{"formula": "Mg2Au3Ag4", "sg": "C2/m", "xc": "DFT-r2SCAN", "calculated band gap [eV]": 0.00}
{"formula": "MgO5Zn4", "sg": "Immm, no. 71", "case": "-1% (001) biaxial strain", "xc": "DFT-r2SCAN", "volume [Å³/atom]": 9.6}
{"formula": "K2SSe3SrZn2", "sg": "P1, no. 1", "case": "P1 chemical order, 44% hetero-pairs", "xc": "DFT-PBEsol", "remark": "doubtful: it relaxed to a cell whose proportions differ from the given one's by over 8%", "hole mass (harmonic mean over directions) [m_e]": 0.740, "energy relative to the Cm order [meV/atom]": -5.868}
{"formula": "Br4Cl2LuY", "sg": "C2, no. 5", "case": "+0.75% (001) biaxial strain", "xc": "r²SCAN+D3(BJ)", "energy relative to the unstrained cell [meV/atom]": 0.326, "mean in-plane stress, positive in tension [GPa]": 0.303}
{"formula": "Hg2Mg3S4Se", "sg": "R3m, no. 160", "case": "with the lattice vectors of Pb2Mg3S4Se", "xc": "EV93", "calculated smallest direct gap [eV]": 0.709}
{"formula": "UV2", "sg": "Fd-3m", "xc": "DFT (LDA)", "density of states within about 0.2 eV of the Fermi level [states/eV per atom]": 1.898}
{"formula": "diyttrium carbide electride", "measured": "volume 22.71 Å³/atom (diffraction)", "xc": "MACE-MPA-0 (machine-learned potential)", "volume [Å³/atom]": 23.3}
{"formula": "HfMo5", "sg": "Cmmm, no. 65", "case": "with the lattice vectors of VMo5", "xc": "PET-OMat-S (machine-learned potential)", "bulk modulus [GPa]": 299}
{"formula": "Pt5CuAl4", "sg": "P4/mmm", "xc": "LAK", "remark": "doubtful: it includes the strain energy of another functional's geometry", "formation energy [eV/atom]": -0.86}
{"formula": "CsNaSeTe", "sg": "P3m1, no. 156", "xc": "PBEsol+D3(BJ)", "mean electron effective mass [m_e]": 0.37}
{"formula": "F6TiV", "sg": "I4/mmm, no. 139", "case": "with the lattice vectors of ZrVF6", "xc": "r²SCANh", "net magnetic moment [μB/atom]": 0.00}
{"formula": "H6N4NiO4", "sg": "C2/m, no. 12", "case": "under 4 GPa", "xc": "DFT-r2SCAN", "remark": "doubtful", "hole mass (harmonic mean over directions) [m_e]": 6.868}
{"formula": "Fe2Co3Al", "sg": "P-3m1", "xc": "DFT-PBEsol", "volume [Å³/atom]": 11.1}
{"formula": "Cu2SnSiCl12", "sg": "P-1", "xc": "DFT-HSE06", "largest spin moment on one atom [μB]": 0.598}
{"formula": "Pd5Ag2Se", "sg": "I4mm", "case": "on the lattice of Pd5Ag2Te", "xc": "PET-OMat-S (machine-learned potential)", "bulk modulus [GPa]": 95}
{"formula": "Sr3V2O8 (strontium orthovanadate)", "sg": "C2, no. 5", "case": "+1.6% (001) biaxial strain, out-of-plane dimension fixed", "measured": "unstrained Sr3V2O8 (rhombohedral, R-3m): optical gap 3.85 eV (fundamental absorption boundary, optical absorption)", "xc": "DFT-HSE06", "calculated smallest direct gap [eV]": 5.400}
{"formula": "K2MnI6", "sg": "Fm-3m", "xc": "DFT-HSE06", "remark": "doubtful: it includes the strain energy of another functional's geometry", "formation energy [eV/atom]": -0.99}
{"formula": "CoCr3", "sg": "Pm-3n, no. 223", "case": "uniaxial strain ε = +1.6% along [001]", "xc": "DFT-PBEsol", "volume [Å³/atom]": 11.0}
{"formula": "VNi4S4", "sg": "I-42m", "xc": "PBEsol+DMFT", "calculated band gap [eV]": 0.00}
{"formula": "C4SiTl4", "sg": "P6_3mc, no. 186", "xc": "LAK", "calculated band gap [eV]": 0.00}
{"formula": "Al6BiGa2P6Sb", "sg": "Cm, no. 8", "case": "under 0.5 GPa", "xc": "PET-OMAD-S (machine-learned potential)", "volume [Å³/atom]": 22.3}
{"formula": "MgNiGa", "sg": "I4mm", "xc": "DFT-PBEsol", "volume [Å³/atom]": 14.3}
{"formula": "As2Ge3Sb", "sg": "C2/m, no. 12", "xc": "HSEsol", "calculated smallest direct gap [eV]": 0.550}
{"formula": "As2Se2TiZr", "sg": "Imm2, no. 44", "xc": "DFT-PBEsol", "density of states within about 0.4 eV of the Fermi level [states/eV per atom]": 0.210}
{"formula": "CoPd5", "sg": "Amm2, no. 38", "xc": "HSE03", "calculated band gap [eV]": 0.00}
{"formula": "IrRu2Ti3", "sg": "I4/mmm, no. 139", "case": "+2.4% (001) biaxial strain, out-of-plane dimension fixed", "xc": "CHGNet 0.3.0 (machine-learned potential)", "energy relative to the unstrained cell [meV/atom]": 21.04, "mean in-plane stress, positive in tension [GPa]": 8.657}
{"formula": "Ba2CaCu2O8Tl2", "sg": "I4/mmm, no. 139", "case": "under 16 GPa", "xc": "r²SCAN+rVV10", "calculated band gap [eV]": 0.00}
{"formula": "Al8Fe4La", "sg": "I4/mmm, no. 139", "case": "under 5 GPa", "xc": "DFT-HSE06", "calculated band gap [eV]": 0.00}
{"formula": "ZrGeO4", "sg": "I41/a", "case": "-0.5% biaxial strain in the (001) plane", "xc": "HSEsol", "calculated smallest direct gap [eV]": 5.910}
{"formula": "Au3Mo", "sg": "R-3m, no. 166", "xc": "AM05", "volume [Å³/atom]": 16.4}
{"formula": "AlCsTe2", "sg": "Ama2, no. 40", "xc": "DFT-HSE06", "volume [Å³/atom]": 48.0}
{"formula": "S2SnSr", "sg": "R-3m, no. 166", "xc": "AM05", "volume [Å³/atom]": 25.9}